Lattice constant a: theory against experiment

Pt2Si (P-62m): calculated: PBE 6.53 Å; r²SCAN 6.475 Å; PBEsol 6.491 Å | expt.: 6.43 Å (hP9); 6.525 Å (C22); 6.44 Å (Fe2P type); 6.436 Å (β, Fe2P type)
Ca2CuFeO3S (P4/nmm): calculated: PBEsol 3.746 Å | expt.: 3.829 Å (300 K, synchrotron powder X-ray diffraction); 3.827 Å (powder XRD)
Li2BaSiSe4 (I-42m): calculated: HSE06 6.922 Å | expt.: 6.921 Å (tetragonal)
Ca2NiN2 (I4/mmm): calculated: r²SCAN 3.558 Å; HSE06 3.563 Å | expt.: 3.572 Å (297 K, diffraction); 3.572 Å (powder XRD)
delafossite CoPdO2: calculated: PBE0 2.829 Å; PBE 2.861 Å; r²SCAN 2.826 Å; PBEsol 2.814 Å; LDA 2.785 Å | expt.: 2.83 Å (delafossite); 2.831 Å (delafossite 3R, hexagonal setting, powder X-ray diffraction); 2.83 Å (3R delafossite, powder X-ray diffraction)
LuCrO4 (I41/amd): calculated: r²SCAN 7.002 Å | expt.: 7.019 Å (X-ray diffraction)
SrRh2Ge2 (I4/mmm): calculated: PBE 4.234 Å; r²SCAN 4.191 Å | expt.: 4.193 Å (powder XRD)
CeRu2Ge2 (I4/mmm): calculated: PBEsol 4.224 Å | expt.: 4.27 Å (CeAl2Ga2 type); 4.269 Å (polycrystal, X-ray diffraction); 4.256 Å (1.5 K, neutron powder diffraction)
NdCo4B4 (P42/n): calculated: PBE 7.055 Å | expt.: 7.07 Å (NdCo4B4 type); 7.06 Å (298 K); 7.05 Å (298 K)
GeAs (I4mm): calculated: PBE 3.73 Å; r²SCAN 3.695 Å | expt.: 3.715 Å (powder, X-ray diffraction)
Cs3GeF7 (P4/mbm): calculated: HSE06 8.517 Å; r²SCAN 8.351 Å | expt.: 8.402 Å (diffraction)
K4ZnAs2 (R-3m): calculated: r²SCAN 5.735 Å; PBE 5.789 Å; PBEsol 5.688 Å | expt.: 5.753 Å (293 K, diffraction structure refinement); 5.753 Å (293 K, diffraction)
AgH4WNS4 (I-4): calculated: HSE06+D3 7.973 Å; r2SCAN+D3(BJ) 7.886 Å | expt.: 7.971 Å (powder diffraction)
HfCo2Al (Fm-3m): calculated: r²SCAN 6.001 Å; PBEsol 5.964 Å | expt.: 6.045 Å; 6.019 Å (L2_1)
lacunar spinel GaNb4S8: calculated: LDA 9.84 Å; r²SCAN 10.03 Å; HSE06 9.986 Å; PBE0 9.982 Å; PBE 10.07 Å | expt.: 10.02 Å (X-ray diffraction); 9.987 Å (50 K, diffraction)
hexagonal Na3Bi (P63/mmc): calculated: r²SCAN 6.951 Å; PBE 5.472 Å; PBEsol 5.409 Å | expt.: 5.448 Å (Na3As type); 5.459 Å (powder, Debye-Scherrer X-ray diffraction)